WC predicts that FeW (space group Cmmm) (under biaxial strain of -3.6% in the (001) plane, other dimensions fixed) has a density of states N(E) averaged over approximately EF ± 0.4 eV of 0.801 states/eV per atom and a maximum site-projected spin moment of 1.753 Bohr magnetons. GGA-PBEsol predicts that TaNbO5 (space group Pmn21) (+1.5% biaxial strain in the (010) plane, other dimensions held) has an E_strained − E_unstrained of 9.204 meV atom⁻¹ and an average in-plane stress (tensile positive) of 7.299 GPa. PBE+D3 gives Ga4N3P (space group P3m1) a density of states N(E) averaged over approximately EF ± 0.2 eV of 0.063 states/eV per atom. GGA-PBE gives Mn3NiTe4 (space group C2/m) a mean distance between the nickel site and the 8 closest atoms of 2.801 Å. PBE+D3(BJ) gives Mo2ReS8Ta (space group Pmm2) ((010) biaxial strain, ε = +2%) a mean atomic volume of 18.1 A^3/atom. PET-OMAD-S+D3(BJ) (machine-learned potential) predicts that KMo3S3 (space group P63/m) ((0001) biaxial strain, ε = -1%) has a mean atomic volume of 18.4 A^3/atom. optB88-vdW predicts that ZrTiN2 (space group P4/mmm) (+1% uniaxial strain along [001]) has a density of states N(E) averaged over approximately EF ± 0.2 eV of 0.450 states/eV per atom, an E_strained − E_unstrained of 1.525 meV atom⁻¹ and an axial stress under uniaxial loading (tensile positive) of 4.430 GPa. r²SCAN predicts that HgPb2Se3 (space group P-3m1) (remark: doubtful: the cell is unstable against strain in DFT) has a c11 of 62.56 GPa, a c12 of 65.35 GPa, a c13 of 44.81 GPa, a c33 of 77.50 GPa and a c44 of -12.39 GPa. r²SCAN gives CN2Ti4 (space group I4/mmm) a mean atomic volume of 11.0 A^3/atom. HSE06+D3(BJ) gives Al3As2P (space group P3m1) (shear strain of +4.5% between the [11-20] and [0001] directions) a calculated minimum vertical band gap of 2.748 eV. GGA-PBEsol gives Cl3CoNa (space group Cmcm) ((001) biaxial strain, ε = -0.8%) a mean atomic volume of 18.9 A^3/atom. GGA-PBE gives B4Ir6LuY (space group P6/mmm) a density of states N(E) averaged over approximately EF ± 0.4 eV of 0.355 states/eV per atom. WC gives paraelectric LN (space group R-3c) ((0001) biaxial strain, ε = -3%) an E_strained − E_unstrained of 17.77 meV atom⁻¹ and an average in-plane stress (tensile positive) of -9.316 GPa. GGA-PBE gives KNaSn7 (space group P3m1) (remark: doubtful) a density of states N(E) averaged over approximately EF ± 0.2 eV of 0.331 states/eV per atom. GGA-PBE predicts that CGe5Si2 (space group P3m1) has a mean atomic volume of 20.1 A^3/atom. GGA-PBE predicts that ordered InCl0.5Br0.5 (space group Amm2) has a calculated minimum vertical band gap of 1.172 eV. GGA-PBE predicts that ZrO2 (space group P42/nmc) has a low-frequency dielectric constant of 91.3. Experimentally, it has a static permittivity of 26 (tetragonal, ceramic, 298 K, at 100 kHz). HSE06@PBE predicts that AlBIn2N4 (space group Cm) has a calculated minimum vertical band gap of 1.799 eV. DFT-LDA gives 3C-silicon carbide (space group F-43m) ((111) biaxial strain, ε = -1%) a mean atomic volume of 10.0 A^3/atom. Experimentally, unstrained SiC (F-43m) has a volume of 10.35 Å³/atom (diffraction). GGA-PBEsol predicts that AsBInSb (space group R3m) (remark: doubtful: the gap is so narrow that the bands may be crossed or inverted) has a calculated E_gap of 0.12 eV. GGA-PBE gives SSeSn (space group R3m) an incompressibility of 34 GPa. GGA-PBEsol gives manganese(II) telluride (MnTe) (space group Cmcm) ([010] axis strained uniaxially by -2.4%) a total magnetic moment per atom of 0.00 μB per atom. PBE0@PBE predicts that CdTe6Zn5 (space group P3m1) has a calculated E_gap of 2.30 eV. MACE-MPA-0 (machine-learned potential) predicts that GeMgN4Si2 (space group I-4) has a lowest zone-center optical phonon frequency (negative if imaginary) of 69.24 cm^-1.